| Crystal | Symmetry | Case | Theory | Remark | Result | experimental value |
|---|---|---|---|---|---|---|
| monoclinic HfTi2VO8 | Pm, #6 | - | r²SCAN | - | largest spin moment on one atom 0.970 μB | - |
| orthorhombic ordered WS1.5Se0.5 | Pmn21, #31 | 2D sheet, 2 layers | HSE06 | - | calculated band gap 1.79 eV | - |
| GdYGe2 | Amm2 | - | PBEsol | - | density of states within about 0.2 eV of the Fermi level 0.571 states/eV per atom; mean Fermi velocity 4.006 10⁵ m/s; spin polarisation near the Fermi level -12.57 %; largest spin moment on one atom 6.999 μB | - |
| monoclinic GeSi6 | Cm, #8 | antimony replacing germanium (site 2 of 2), 1 in 6 | PET-MAD-S 1.6 (machine-learned potential) | - | substitution energy 0.83 eV | - |
| hexagonal FeNbS4 | P-6m2, #187 | neutral hydrogen in an interstitial position, 24-atom cell | LDA | - | density of states within about 0.4 eV of the Fermi level 0.682 states/eV per atom; spin polarisation near the Fermi level -13.13 %; net spin moment of the cell 5.415 μB; largest spin moment on one atom 1.743 μB | - |
| rhombohedral BaHfN2(11-20) slab | R3m, #160 | 5.5 Å film | HSE06 | - | calculated smallest direct gap 0.983 eV | bulk BaHfN2 (P4/nmm): smallest direct gap 2.18 eV (298 K, diffuse reflectance) |
| cubic YPtCu4 | F-43m, #216 | zinc replacing copper, 1 in 16 | LDA | - | lattice constant a 6.898 Å; mean distance from the doped site to its 6 nearest neighbours 2.452 Å; change in volume per atom 0.540 % | - |
| orthorhombic Ti4VN5 | Immm, #71 | - | r²SCAN | - | volume 9.4 Å³ per atom | - |
| NiSe | P4/nmm | sheet, 3 layers | LDA | - | work function 4.76 eV | - |
| monoclinic Cu2Al3 | C2/m, #12 | - | PET-MAD-S 1.6 (machine-learned potential) | - | volume 13.8 Å³ per atom | - |
| 1T-TiTe2 | P-3m1 | sheet, 2 layers | r2SCAN+D3(BJ)-ATM+SOC | - | work function 4.89 eV | TiTe2 (1T-CdI2 type, P-3m1): work function 5.5 eV ((001) face, very-low-energy electron diffraction) |
| C54 TiGe2 | Fddd | (010) surface, 10.7 Å film | WC | - | work function 4.47 eV | - |
| epsilon-TiO | - | - | PET-OMat-S (machine-learned potential) | - | volume 10.5 Å³ per atom | TiO (Fm-3m): volume 9.89 Å³/atom (diffraction) |
| cubic Pb(001) slab | Fm-3m, #225 | 14.8 Å film | EAM (force field) | - | surface energy 0.61 J/m² | Pb (fcc, Fm-3m): mean surface energy 0.6 J/m² |
| trigonal SnHfNb2S8 | P3m1, #156 | neutral sulfur monovacancy (site 2 of 8), 48-atom cell, from the pure elements | LDA | doubtful: it includes the strain energy of another functional's geometry | defect formation energy 4.31 eV | - |
| orthorhombic Ta2Mo(001) slab | Fmmm, #69 | 6.8 Å film | SCAN | - | density of states within about 0.2 eV of the Fermi level 1.099 states/eV per atom | - |